Simulation summary

HfTi2Si3 [Cmmm], at 8 GPa by PBEsol → cell volume per atom 14.3 Å^3/atom
MgAg [R-3m, #166] by LDA (remark: doubtful: it includes the strain energy of another functional's geometry) → energy relative to the P3m1 phase -58.42 meV atom⁻¹
Cu2HgSiTe4 [Ama2] by PBE0 (remark: doubtful: it includes the strain energy of another functional's geometry) → configurational energy (I-42m ordering taken as zero) 25.89 meV atom⁻¹
HfZrNi2Si4 [Pm, #6] by LDA → DOS near EF (about ±0.2 eV) 0.281 states/eV per atom
C15 TiCo2 [Fd-3m], +1.5% uniaxial strain along [001] by EAM (force field) → strain energy per atom 1.327 meV atom⁻¹, uniaxial stress (tension positive) 2.109 GPa
CaFCl [P4/nmm, #129] by PBE → cell volume per atom 17.6 Å^3/atom; vs observed: volume = 17.23 Å³/atom (diffraction)
Al4P3As [Amm2, #38] by r²SCAN (remark: without LO-TO splitting) → ω_max(Γ) 432 cm^-1
TiMoN2 [P-3m1] by PET-OMat-S (machine-learned potential) → isotropic shear modulus μ (Hill approximation) 182.3 GPa, isotropic Young's modulus in the Voigt–Reuss–Hill (VRH) scheme 454.4 GPa, single-crystal elastic constant C11 478.5 GPa, single-crystal elastic constant C12 154.3 GPa, single-crystal elastic constant C13 209.0 GPa, single-crystal elastic constant C33 624.1 GPa
TiO2-II [Pbcn] by r²SCAN → cell volume per atom 10.2 Å^3/atom; vs observed: TiO2 (P42/mnm): volume = 10.39 Å³/atom (300 K, diffraction)
InCuNiSn [F-43m] by PBEsol → formation energy from the elements 0.32 eV atom⁻¹
In2GaP3 [Imm2, #44] by LDA (remark: without LO-TO splitting) → ω_max(Γ) 371 cm^-1
In2GaPAs2 [Cm, #8], +1% strain applied along the [001] axis by PBE (remark: doubtful: the gap is so narrow that the bands may be crossed or inverted) → calculated band-gap energy 0.11 eV
MnZnTe2 [R3m, #160] by PET-OMat-S (machine-learned potential) (remark: not the ground state) → cell volume per atom 30.9 Å^3/atom
InAl5N6 [P3m1, #156], 5 GPa by HSE06@PBE → calculated direct band gap 2.688 eV
NiVFeO4 [Cc] by PBE+U → net magnetization 0.00 Bohr magnetons per atom; vs observed: NiVFeO4 (spinel, Fd-3m): saturation moment per atom = 0.1 μB (0 K)
InGa2Al3P6 [Pm] by MACE-MPA-0 (machine-learned potential) → minimum optical phonon frequency ω_min at the Γ point (imaginary modes negative) 65.85 cm^-1